Computed values

At the DFT (PBE) level, NiGa2O4 in R3m (+1.5% uniaxial strain along [0001]) shows a total magnetic moment per atom of 0.00 μB/atom.
At the SevenNet-l3i5 (machine-learned potential) level, monoclinic PdNi3Si4 in No. 6 shows a mean atomic volume of 12.9 Å³/atom.
According to DFT (PBE), orthorhombic Sn3GeO8 in No. 65 (-3% uniaxial strain along [001]) has a calculated direct band gap of 0.879 eV.
At the PET-MAD-S 1.6 (machine-learned potential) level, tetragonal Na3ScF2Br4 in No. 139 shows a mean atomic volume of 34.7 Å³/atom.
According to PET-OMat-S (machine-learned potential), hexagonal Zr2AgC in No. 194 (-0.5% biaxial strain in the (0001) plane) has a mean atomic volume of 17.3 Å³/atom.
At the DFT (PBE) level, MgZn5O6 in P3m1 (-1% biaxial strain in the (0001) plane) shows a unit-cell parameter a of 3.258 Å, a unit cell dimension c of 15.97 Å, a mass per unit volume of 5.058 g/cm^3, an avg. NN distance r_NN of 1.992 Å, a minimum first-shell coordination distance d_min of Mg of 1.975 Å and a d_max from Mg to its first coordination shell of 1.993 Å.
According to DFT (PBE), a sheet of Hf2TiSnS8 (+1% uniaxial strain in its plane, at right angles to a shortest lattice vector) has an ionization potential of 6.35 eV.
At the mBJ level, trigonal HgZnSTe in No. 156 shows a direction-averaged hole mass m_h (harmonic mean) of 0.204 m_e.
According to DFT-LDA, MgAl2O4 in R3m (remark: doubtful: it includes the strain energy of another functional's geometry) has a total-energy difference E − E_Imma of 5.07 meV atom⁻¹.
At the PET-OMat-S (machine-learned potential) level, rock-salt titanium carbide in No. 225 (at 12 GPa) shows a mean atomic volume of 9.8 Å³/atom. In experiments on TiC (Fm-3m) at ambient pressure, the volume is 10.13 Å³/atom (diffraction).
According to rev-vdW-DF2, trigonal Al2Ge2Se2S3 in No. 156 has a N(E_F) of 0.014 states/eV per atom.
At the revPBE level, cubic Al3GaN4 in No. 221 (at 8 GPa) (remark: without LO-TO splitting) shows a highest-frequency Γ mode without LO–TO splitting of 683 cm^-1.
At the DFT (PBEsol) level, trigonal Hg2STe in No. 156 shows a lowest Γ-point phonon frequency excluding acoustic modes (imaginary reported as negative) of 16.08 cm^-1.
According to PBE+D3(BJ), tetragonal Ag3AuCl4 in No. 139 (remark: doubtful: it includes the strain energy of another functional's geometry) has a heat of formation of -0.31 eV per atom.
According to rVV10, hexagonal InBN2 in No. 187 has a D(E) averaged from about 0.2 eV below to about 0.2 eV above E_F of 0.115 states/eV per atom.
At the DFT (PBE) level, rhombohedral In2NAs in No. 160 shows a D(E) averaged from about 0.2 eV below to about 0.2 eV above E_F of 0.118 states/eV per atom.
At the DFT (PBE) level, a 2D slab of LiBiCl4 (+1.5% biaxial strain in its plane) shows an ionization potential of 7.57 eV.
At the DFT (PBEsol) level, orthorhombic TiHf in No. 25 shows a mean atomic volume of 19.1 Å³/atom.
According to DFT-LDA, rhombohedral gallium phosphide (GaP) in No. 166 (at 4 GPa) (remark: doubtful) has a static dielectric constant κ of 13.1. In experiments on GaP (zincblende, F-43m) at ambient pressure, the static permittivity is 11.1 (298 K).
According to TPSS, trigonal LiCrAsI in No. 156 has a total magnetic moment per atom of 0.75 μB/atom.
At the DFT (PBEsol) level, HfTiGe2 in P21/m (remark: doubtful) shows a D(E) averaged from about 0.2 eV below to about 0.2 eV above E_F of 0.264 states/eV per atom.
At the DFT (PBEsol) level, L12 MnNi3 shows a lowest Γ-point phonon frequency excluding acoustic modes (imaginary reported as negative) of 223.5 cm^-1.
According to DFT (PBE), rhombohedral Mg2GeZn2O5 in No. 160 has a calculated direct band gap of 1.135 eV.
At the DFT (PBE) level, orthorhombic CoNiCu2 in No. 25 (+1% uniaxial strain along [100]) shows a mean atomic volume of 11.4 Å³/atom.